Q: What does SevenNet-0 (machine-learned potential) give for ScBi2FeO6 (R3, #146)?
A: The bulk elastic modulus is 79 GPa.

Task: estimate the PET-MAD-S 1.6 (machine-learned potential) result for K2AgI3 (P-3m1, #164).
Answer: second-order elastic constant C44 10.34 GPa and Voigt-Reuss-Hill Poisson ratio ν_VRH 0.368

Task: estimate the HSE06 result for Sc5InN6 (C2/m).
Answer: calculated band gap 1.43 eV

Task: estimate the PBE result for CdZn5S5Se (P3m1, #156).
Answer: formation energy from the elements -0.76 eV/atom

Task: estimate the PBE result for TiTaGe2 (Pmm2) (+1% biaxial strain in the (100) plane).
Answer: electronic density of states near the Fermi level (within about 0.2 eV) 0.444 states/eV per atom and mean magnitude of the group velocity on the Fermi surface 5.797 10⁵ m/s

Task: estimate the PBE result for In2GaAlSb4 (P-42m) (remark: doubtful: the k-mesh, or the interpolation on it, may be too coarse).
Answer: Hill shear modulus 18.98 GPa, Hill-averaged Young's modulus 49.40 GPa, second-order elastic constant C11 58.90 GPa, second-order elastic constant C12 34.93 GPa, Voigt-Reuss-Hill Poisson ratio ν_VRH 0.302 and Vickers hardness (empirical model) 2.865 GPa

Task: estimate the MACE-MPA-0 (machine-learned potential) result for HfZrO4 (R-3m, #166) (at 4.5 GPa).
Answer: lowest Γ-point phonon frequency excluding acoustic modes (imaginary reported as negative) 98.87 cm-1

Task: estimate the GFN1-xTB (tight binding) result for Al2PAs (P-4m2, #115).
Answer: bulk elastic modulus 69 GPa

Q: What does rev-vdW-DF2 give for Al4P3 (R-3m, #166)?
A: The volume per atom is 17.0 Å³ per atom.

Q: What does PET-OMAD-S (machine-learned potential) give for InGaN2 (P-4m2, #115) (+0.5% biaxial strain in the (001) plane)?
A: The lowest Γ-point phonon frequency excluding acoustic modes (imaginary reported as negative) is 142.4 cm-1.

Task: estimate the PBEsol result for CsB3C5 (Amm2, #38).
Answer: formation energy from the elements 0.14 eV/atom

Experiment gives unstrained Na3Sb (α, P63/mmc) a band gap of 1.1 eV.
Q: What does HSE06@PBE give for hexagonal Na3Sb (P6_3/mmc, #194) (+2.4% biaxial strain in the (11-20) plane)?
A: The calculated smallest direct gap is 0.869 eV.

Task: estimate the r2SCAN result for SnSi11 (C222) (+1.5% biaxial strain in the (001) plane, other dimensions held).
Answer: avg. NN distance r_NN 2.516 Å, distance from tin to the closest atom in its first coordination shell 2.757 Å and largest Sn–ligand distance in the first coordination shell 2.847 Å

Task: estimate the PBEsol result for NiSe (Fm-3m, #225).
Answer: electronic density of states near the Fermi level (within about 0.4 eV) 0.738 states/eV per atom, Hill shear modulus 38.62 GPa, Hill-averaged Young's modulus 105.6 GPa, Voigt-Reuss-Hill Poisson ratio ν_VRH 0.367, polycrystalline longitudinal sound velocity 4.872 km s⁻¹ and v_t (polycrystal) 2.232 km s⁻¹

Q: What does GLLB-SC give for CdMg3F8 (C2/m, #12)?
A: The conduction-band effective mass is 0.74 m₀.

Q: What does PET-OMat-S (machine-learned potential) give for Al8N5P3 (P3m1)?
A: The volume per atom is 13.8 Å³ per atom.

Q: What does PBEsol give for In2GaAlN4 (P3m1, #156)?
A: The volume per atom is 13.2 Å³ per atom.

Task: estimate the PBEsol result for NiAs-type MoN (P63/mmc) (+2.25% uniaxial strain along [0001]).
Answer: electronic density of states near the Fermi level (within about 0.2 eV) 0.501 states/eV per atom, mean magnitude of the group velocity on the Fermi surface 6.798 10⁵ m/s and uniaxial stress (tension positive) 15.63 GPa

Q: What does PET-OMat-S (machine-learned potential) give for Sc2Nb2AuAg (P-1) (P-1 order)?
A: The volume per atom is 19.6 Å³ per atom.

In the lab, YFeSi (P4/nmm) shows c = 6.8 Å (powder).
Task: estimate the PBEsol result for YFeSi (P4/nmm, #129).
Answer: mass density 5.582 g/cm3, avg. NN distance r_NN 2.486 Å, lattice parameter a 3.987 Å, c 6.468 Å and mean bond length between the Fe site and its 4 nearest neighbours 2.301 Å

Task: estimate the LDA result for Sc2PtGa (Fm-3m).
Answer: electronic density of states near the Fermi level (within about 0.2 eV) 0.626 states/eV per atom and mean magnitude of the group velocity on the Fermi surface 4.457 10⁵ m/s

Q: What does WC give for Ba2ZrSnO6 (P4/mmm, #123) (+3% biaxial strain in the (100) plane, other dimensions held)?
A: The E(ε) − E(0) is 29.08 meV/atom and the average of the two in-plane principal stresses (tension taken as positive) is 9.912 GPa.

Q: What does PBE give for Be10ZnCdO12 (P1, #1) (+3% biaxial strain in the (010) plane, other dimensions held) (remark: doubtful)?
A: The orientationally averaged effective hole mass (harmonic average) is 1.617 m₀.

Q: What does PBE give for ZrSiO4 (F-43m) (at 5 GPa) (remark: doubtful)?
A: The orientationally averaged effective hole mass (harmonic average) is 2.103 m₀.

Task: estimate the MACE-MPA-0 (machine-learned potential) result for NiCo5Pd2 (P3m1, #156) (remark: without LO-TO splitting).
Answer: highest-frequency Γ mode without LO–TO splitting 246 cm-1

Task: estimate the LDA result for Sn3Ge3Si2 (P3m1, #156).
Answer: lowest Γ-point phonon frequency excluding acoustic modes (imaginary reported as negative) 34.02 cm-1

Q: What does PBE+U give for VPO4F (C2/c)?
A: The formation energy from the elements is -2.71 eV/atom.

Q: What does PBE give for Sn2HfGeSb4 (Cm, #8)?
A: The avg. 1NN shell distance (Sb site) is 2.823 Å.

Task: estimate the PBEsol result for HfZr2Nb2N5 (Immm, #71) (+3% biaxial strain in the (001) plane, other dimensions held).
Answer: electronic density of states near the Fermi level (within about 0.2 eV) 0.430 states/eV per atom, E(ε) − E(0) 38.14 meV/atom and average of the two in-plane principal stresses (tension taken as positive) 17.42 GPa

Task: estimate the LDA result for Cd2SSe (R3m, #160).
Answer: bulk elastic modulus 63 GPa

Task: estimate the PBEsol result for Mg3Ag4In (R-3m, #166) (-0.5% biaxial strain in the (0001) plane).
Answer: calculated band gap 0.00 eV

Task: estimate the PET-OMAD-S (machine-learned potential) result for ZnN2H4Se (P2_1, #4).
Answer: bulk elastic modulus 28 GPa